- Ni₂AuIn₃ (Cmmm, #65): optB88-vdW theoretical Eg 0.0 eV
- Ti₃GaC₂ MAX phase: r²SCAN room-temperature resistivity 19 μΩ·cm
- PdSiS₃ (C2/m, #12): rev-vdW-DF2 theoretical minimum direct band gap 1.389 eV
- ScNi₄Cd (F-43m, #216): SevenNet-0 (machine-learned potential) E_f -0.4 eV atom⁻¹
- TiAlCu2 (P4/nmm): GGA-PBEsol E_f -0.2 eV atom⁻¹
- Nb₃Rh (Pm-3n, #223), biaxial ε∥ = -1%, (111) plane: HSE minimum optical phonon frequency ω_min at the Γ point (imaginary modes negative) 112.2 cm⁻¹
- CuGeAsSe (R3m, #160): PET-MAD-S 1.6 (machine-learned potential) E_f -0.2 eV atom⁻¹
- Cs₂SrCl₄ (I4/mmm, #139): r²SCAN minimum optical phonon frequency ω_min at the Γ point (imaginary modes negative) 13.62 cm⁻¹, relative permittivity εr (electronic contribution, averaged over directions) 2.354, n∞ (orientational average) 1.534, linear birefringence (e-ray index minus o-ray index) 0.011
- spinel CdIn₂O₄ (Fd-3m, #227), under uniaxial strain of +0.5% in the [001] direction: r²SCAN average volume per atom 14 Å3/atom [measured: unstrained CdIn2O4 (Fd-3m): volume 13.75 Å³/atom (diffraction)]
- LaYBi₂O₄Se₂ (Amm2, #38): r²SCAN electron band mass 0.27 mₑ
- AuGaTe₂ (P1, #1): r2SCAN+D3(BJ) minimum optical phonon frequency ω_min at the Γ point (imaginary modes negative) 27.41 cm⁻¹
- InAu₂Bi (Pm, #6), at 8 gigapascals: GGA-PBEsol (remark: without LO-TO splitting) ω_max(Γ) 148 cm⁻¹
- TeCl (C2/m, #12): HSE06+D3(BJ) highest Γ-point phonon frequency of the simulation cell 325.5 cm⁻¹
- CsLuScF₇ (Amm2, #38): r²SCAN E_f -4.1 eV atom⁻¹
- ZnSb₂Se (R3m, #160): PET-OMAD-S+D3(BJ) (machine-learned potential) minimum optical phonon frequency ω_min at the Γ point (imaginary modes negative) 35.06 cm⁻¹
- TaMoZn₄ (F-43m, #216): GGA-PBEsol intraband plasma frequency ωp (isotropic average) 3.434 eV, directionally averaged resistivity–mean free path product 16.22 10⁻¹⁶ Ω m², Poisson's ratio from the Hill-averaged bulk and shear moduli 0.250, aggregate compressional wave velocity VP 5.508 km/s, isotropic aggregate VS 3.178 km/s, Debye characteristic temperature from elastic data 437.3 K